monoclinic SnSi₇ (Pm), ε_biax = -1% in the (001) plane by GGA-PBEsol -> volume 21.3 Å³/atom
rhombohedral Al₂PSb (R3m), ε_biax = -1% in the (0001) plane by GGA-PBE -> volume 24.8 Å³/atom
orthorhombic HFeS₂ (Cmcm) by CHGNet 0.3.0 (machine-learned potential) -> volume 13.9 Å³/atom
In2GaAlO6 (P-6m2) by SevenNet-l3i5 (machine-learned potential) -> volume 11.6 Å³/atom
trigonal Mg₄GeSiO₈ (P3m1) by rigid-ion Morse (force field) -> volume 11.1 Å³/atom
WMoS2Se2 (P-6m2), +1.5% uniaxial strain along [1-100] by PET-MAD-S 1.6+D3(BJ) (machine-learned potential) -> volume 19.3 Å³/atom
tetragonal Cr₃MoO₁₂ (I4mm), P = 6 GPa by PET-OMat-S (machine-learned potential) -> volume 12.8 Å³/atom
tetragonal Lu₂AsPO₈ (I4̄m2), ε_biax = +1.6% in the (100) plane by SevenNet-0+D3(BJ) (machine-learned potential) -> volume 12.3 Å³/atom
tetragonal Ir₂Pd (I4/mmm), -1.5% [001] uniaxial strain by SCAN -> volume 13.9 Å³/atom
rhombohedral YGa₄N₅ (R3̄m) by GGA-PBEsol -> volume 10.4 Å³/atom
orthorhombic InGaAsBi (Pmm2) by PET-OMat-S (machine-learned potential) -> volume 31.6 Å³/atom
RuCoPtSi6 (I4mm) by PET-OMat-S (machine-learned potential) -> volume 14.8 Å³/atom
hexagonal Hf₉Nb (P6̄m2), P = 10 GPa by DFT-LDA -> volume 19.1 Å³/atom
ZrTi4N5 (R-3m) by PET-OMat-S (machine-learned potential) -> volume 10.1 Å³/atom
CuGaCd (Pmmm) by GGA-PBEsol -> volume 17.7 Å³/atom
zinc-blende ScN (F4̄3m) by GGA-PBEsol -> volume 14.2 Å³/atom [observed: ScN (Fm-3m): volume = 11.46 Å³/atom (diffraction)]
orthorhombic Pt₄GeSi₃ (Cmc2₁) by GGA-PBEsol -> volume 15.3 Å³/atom
NiAl2 (C2/m), -1.5% biaxial strain in the (001) plane by GGA-PBEsol -> volume 13.0 Å³/atom
rhombohedral InPO₃ (R3m), +1.5% [112̄0] uniaxial strain by rev-vdW-DF2 -> volume 12.0 Å³/atom
TaSiC2 (Pm), -1% biaxial strain in the (001) plane by DFT-LDA -> volume 11.7 Å³/atom
orthorhombic CdHgSSe (Pmm2), ε_biax = +3.6% in the (001) plane by PET-OMat-S (machine-learned potential) -> volume 28.9 Å³/atom
trigonal Mg₂SSe (P3m1) by GGA-PBEsol -> volume 24.3 Å³/atom
pseudobrookite Fe₂TiO₅, ε_biax = +3% in the (100) plane by rigid-ion Morse (force field) -> volume 11.4 Å³/atom [observed: unstrained Fe2TiO5 (Cmcm): volume = 11.32 Å³/atom (diffraction)]
trigonal CO₂ (P3₁21) by GGA-PBE -> volume 7.3 Å³/atom [observed: CO2 (Pa-3): volume = 14.82 Å³/atom (150 K, diffraction)]
diopside (CaMgSi₂O₆) (C2/c), ε_biax = -2% in the (001) plane by rigid-ion Morse (force field) -> volume 10.9 Å³/atom [observed: unstrained CaMgSi2O6 (C2/c): volume = 10.98 Å³/atom (diffraction)]
orthorhombic CaPbSn₂O₆ (Pmm2) by GGA-PBEsol -> volume 13.5 Å³/atom
tetragonal Sn₃Si (P4̄m2) by r²SCAN -> volume 31.1 Å³/atom
rhombohedral Sc₃BN₄ (R3̄m) by GGA-PBEsol -> volume 9.7 Å³/atom
h-BN (P6₃/mmc), ε_biax = +3% in the (0001) plane by rev-vdW-DF2 -> volume 9.6 Å³/atom [observed: unstrained BN (P63/mmc): volume = 9.04 Å³/atom (diffraction)]
Sn2CGe (Pmn21), at 2 GPa by DFT-LDA -> volume 19.9 Å³/atom
NaCl-type InTe, P = 1 GPa by GGA-PBE -> volume 30.2 Å³/atom [observed: InTe (Fm-3m) at ambient pressure: volume = 29.22 Å³/atom (diffraction)]
cubic NaTl (Fd3̄m), ε_biax = +1% in the (110) plane by PET-MAD-S 1.6 (machine-learned potential) -> volume 26.7 Å³/atom [observed: unstrained NaTl (Fd-3m): volume = 26.19 Å³/atom (diffraction)]